According to DFT-r2SCAN, the (331) facet of In2La6B (Fm-3m, cubic) has an electron work function of 2.80 eV.
According to r2SCAN+rVV10, LiMoRuIn (F-43m) has a shear elastic modulus of 60 GPa and a Young's modulus of 162 GPa.
According to r2SCAN+rVV10, the (001) facet of Cd3Cs2Te4 (Ibam, orthorhombic) has an ionisation energy of 3.08 eV.
According to DFT-r2SCAN, the (110) facet of Ga2BeO4 (I-4, tetragonal) has a surface energy per unit area of 1.01 J/m².
At the r2SCAN+U level, LiNiO2 (lithium nickel oxide) (C2/m, monoclinic) (temperature: 300) (remark: without scattering by spins) shows a maximum directional κL at 300 K from the r2SCAN+U phonon Boltzmann transport equation of 27.94 W/mK, an average lattice thermal conductivity of the isotopically pure crystal at 300 K (BTE, r2SCAN+U) of 16.04 W/mK, an a-axis lattice thermal conductivity κ_lat at 300 K (r2SCAN+U, phonon BTE) of 13.11 W/mK, a b-axis lattice thermal conductivity κl at T = 300 K from Boltzmann transport theory at the r²SCAN+U level of 27.94 W/mK and a phonon thermal conductivity in the c direction at 300 K from the BTE with r2SCAN+U force constants of 6.43 W/mK.
According to Boltzmann equation in PET-MAD, on a structure that the potential relaxed and DFT didn't, GaLiGeSi2As2 (R3m, rhombohedral) (temperature: 300) has an orientationally averaged κph at T = 300 K from the BTE with MLIP force constants of 18.34 W/mK, a κL along the highest-κL direction (BTE, MLIP, 300 K) of 24.84 W/mK, a smallest eigenvalue of κ_lat (ML potential, phonon BTE, T = 300 K) of 5.33 W/mK, a ratio of maximum to minimum directional lattice thermal conductivity at 300 K from the Boltzmann transport equation with a machine learning interatomic potential of 4.66, a directionally averaged lattice thermal conductivity κL of the isotopically pure crystal at 300 K from the phonon BTE with an ML potential of 19.19 W/mK and an average fractional linewidth Γ/ω at T = 300 K from the phonon BTE with an ML potential of 0.83 %.
According to PBE0, W4Ta2Er4TlRbO24 (P2, monoclinic) (remark: 4f levels left out) has a calculated band gap Eg of 5.18 eV.
At the Boltzmann equation in r2SCAN+U level, GaMnBiO5 (Pbam, orthorhombic) (temperature: 300) (remark: without scattering by spins) shows an average κ_lat (r2SCAN+U, 300 K) of 4.07 W/mK, a lattice thermal conductivity along the least conductive direction at 300 K (BTE, r2SCAN+U) of 3.80 W/mK and a κL,max/κL,min at 300 K from the r²SCAN+U phonon BTE of 1.19.
According to DFT-r2SCAN, WTaTi2C4 (R-3m, rhombohedral) has a net magnetization of 0.00 Bohr magnetons per atom.
Experimentally, MoSe2 (P-6m2) has an optical gap of 1.64 eV (film, 1 layer, 12 K, micro-photoluminescence). Experimentally, MoSe2 (P63/mmc) has a smallest direct gap of 1.57 eV (300 K, A exciton transition energy, exciton binding not added). According to DFT-HSE06, MoSe2 (molybdenum diselenide) (P-6m2, hexagonal) has a calculated minimum direct band gap of 1.90 eV and a calculated band gap with SOC of 1.70 eV.
At the r2SCAN+rVV10 level, rhombohedral cesium germanium trichloride shows a net magnetization of 0.00 Bohr magnetons per atom.
At the Meep, on r2SCAN level, Al5CuW2 (P-4m2, tetragonal) shows a WGP extinction ratio at 365 nm of 52.5 dB and a transmission of the wire grid at 365 nm of 57 %.